First-principles data

When unstrained In2S3 (I41/amd) is measured, the band gap is 2.12 eV (powder, optical characterisation).
Task: estimate the TPSS result for indium sulfide (Cc, monoclinic) (-4.5% strain along the [010] axis, no transverse cell relaxation).
Answer: calculated band gap 1.92 eV